DFT results

Task: estimate the EAM (force field) result for L12 Ni3Al (remark: without LO-TO splitting).
Answer: ω_max(Γ) 333 1/cm

Q: What does GGA-PBEsol give for InScO3 (P63/mmc) (-1% biaxial strain in the (0001) plane)?
A: The a is 3.391 angstrom, the lattice parameter c is 12.60 angstrom, the ρ is 5.500 g cm⁻³, the average nearest-neighbor distance is 2.071 angstrom, the minimum distance from In to its nearest neighbors is 2.216 angstrom and the maximum first-shell bond length around indium is 2.216 angstrom.

Task: estimate the MACE-MPA-0 (machine-learned potential) result for Ta3SbSe10 (P4mm) (remark: without LO-TO splitting).
Answer: ω_max(Γ) 276 1/cm

Task: estimate the PET-MAD-S 1.6 (machine-learned potential) result for Mg3Pb5S7Se (R3m) (+0.8% biaxial strain in the (0001) plane).
Answer: volume 23.8 Å³ per atom

Task: estimate the EAM (force field) result for CuCo7 (P4/mmm).
Answer: elastic constant C44 97.31 GPa, ν (Hill average) 0.338, v_L (polycrystal) 5.312 km/s, polycrystalline shear wave velocity 2.628 km/s and Debye temperature Θ_D from the average sound velocity 392.1 K

Task: estimate the GGA-PBE result for LuLa6Ni3 (P63mc).
Answer: largest local magnetic moment (spin contribution) 0.000 μ_B

Task: estimate the GLLB-SC result for TiRuO3 (R3c) (at 2.5 GPa).
Answer: calculated direct gap E_g,dir 1.222 eV

Task: estimate the r²SCAN result for M'-type YTaO4 (remark: doubtful: it includes the strain energy of another functional's geometry).
Answer: relative energy E_rel (reference: C2/m structure) -97.92 meV/atom

Task: estimate the GGA-PBE result for MgAuSn (F-43m) (on the lattice of MgCuSn).
Answer: K_0 123 GPa

Q: What does PBE+D3(BJ) give for CaGa5 (F-43m)?
A: The calculated electronic band gap is 0.00 eV.

Task: estimate the GGA-PBEsol result for CsSnI3 (Pm-3m) (on the lattice of CsGeI3).
Answer: calculated electronic band gap 0.00 eV

Q: What does PET-OMat-S (machine-learned potential) give for Zr5TiN6 (Pmmm) (remark: without LO-TO splitting)?
A: The ω_max(Γ) is 536 1/cm.

Q: What does rev-vdW-DF2 give for LaPdAl3 (I4mm)?
A: The volume is 20.4 Å³ per atom.

Q: What does GGA-PBEsol give for ScCu2InO4 (C2/m) (+1.2% biaxial strain in the (100) plane)?
A: The volume is 13.4 Å³ per atom.

Task: estimate the GGA-PBEsol result for Y2TiCoO6 (Fm-3m).
Answer: total magnetic moment per atom 0.08 μ_B/atom

Task: estimate the SCAN result for PbGe7 (P3m1).
Answer: ΔH_f 0.11 eV per atom

Q: What does GGA-PBEsol give for Ni2Si (I4/mmm)?
A: The minimum optical phonon frequency ω_min at the Γ point (imaginary modes negative) is 217.6 1/cm.

Q: What does GGA-PBEsol give for Cu2InGaO4 (C2/m) (+1% uniaxial strain along [001])?
A: The E_strained − E_unstrained is 0.555 meV/atom and the uniaxial stress (tension positive) is 1.645 GPa.

Task: estimate the GFN1-xTB (tight binding) result for 2H-AlP.
Answer: modulus of rigidity (Hill average) 37.06 GPa, E_Hill 94.31 GPa, elastic constant C11 123.2 GPa, elastic constant C12 48.68 GPa, elastic constant C13 34.30 GPa and elastic constant C33 141.0 GPa

Task: estimate the GGA-PBEsol result for Ga2PAs (Cm).
Answer: volume 21.3 Å³ per atom

Task: estimate the GGA-PBE result for Ga4PAs2Sb (Pm) (remark: doubtful).
Answer: modulus of rigidity (Hill average) 37.44 GPa, E_Hill 92.57 GPa, ν (Hill average) 0.236, empirical Vickers hardness estimate 5.654 GPa, v_L (polycrystal) 4.692 km/s and polycrystalline shear wave velocity 2.758 km/s

Q: What does SevenNet-l3i5+D3(BJ) (machine-learned potential) give for TiO2 (P3121)?
A: The ΔH_f is -2.93 eV per atom.
Experiment gives TiO2 (rutile, P42/mnm) a formation enthalpy of -944 kJ/mol (298 K).

Task: estimate the PBE+D3(BJ) result for Ag2Se (Fm-3m) (-1.2% biaxial strain in the (001) plane).
Answer: volume 21.1 Å³ per atom
Experimentally, unstrained Ag2Se (P212121) has a volume of 19.86 Å³/atom (290 K, diffraction).

Q: What does MACE-MPA-0 (machine-learned potential) give for AlB2-type HfB2 (P6/mmm)?
A: The K_0 is 242 GPa.
In experiments on HfB2 (P6/mmm), the bulk modulus is 282 GPa (powder, radial X-ray diffraction under pressure).

Task: estimate the GGA-PBEsol result for WMo4C5 (Amm2).
Answer: DOS within ~0.2 eV of E_F 0.204 states/eV per atom

Task: estimate the PET-OMat-S (machine-learned potential) result for VPt7Si5Ge3 (Pm).
Answer: K_0 155 GPa

Task: estimate the LDA result for Cu2O (Pn-3m).
Answer: calculated direct gap E_g,dir 0.599 eV
When it is measured, the band gap is 2.0 eV (0 K).

Q: What does HSE give for ZrSiC2 (P3m1) (P3m1 order with 25% unlike pairs) (remark: doubtful: it includes the strain energy of another functional's geometry)?
A: The total energy with respect to the P63mc-ordered phase is -40.22 meV/atom.

Q: What does SevenNet-l3i5 (machine-learned potential) give for Sc2LuAlO6 (R3)?
A: The K_0 is 168 GPa.

Task: estimate the PBE+D3(BJ) result for MoReS2Se2 (P-6m2) (+1% uniaxial strain along [1-100]).
Answer: DOS within ~0.2 eV of E_F 0.416 states/eV per atom, E_strained − E_unstrained 0.856 meV/atom and uniaxial stress (tension positive) 1.608 GPa

Task: estimate the PET-OMAD-S (machine-learned potential) result for Ge7C (C2/m).
Answer: ΔH_f 0.24 eV per atom

Q: What does vdW-DF-C09 give for SnReS4 (P-6m2)?
A: The minimum optical phonon frequency ω_min at the Γ point (imaginary modes negative) is 38.52 1/cm.